- C15 GdFe2 in Fd-3m: r2SCANh Gd spin moment 7.76 Bohr magnetons, Fe spin moment 2.93 Bohr magnetons
- ZnNa2Ge2S6 in Cc, No. 9, on the r2SCAN structure: G0W0 and the Bethe-Salpeter equation, for the lowest exciton, which may be dark or indirect theoretical E_g^opt 3.78 eV [expt.: band gap = 3.25 eV]
- 3R-AlCuO2, on the r2SCAN structure: r2SCAN with independent particles and HSE06's gap electronic contribution to the dielectric constant 4.59 [expt.: electronic permittivity = 5.1 (single crystal, in the basal plane, fit to refractive-index dispersion from interference fringes)]
- Ti2GaN (titanium gallium nitride) in P63/mmc, No. 194: RPBE E_form -1.10 eV atom⁻¹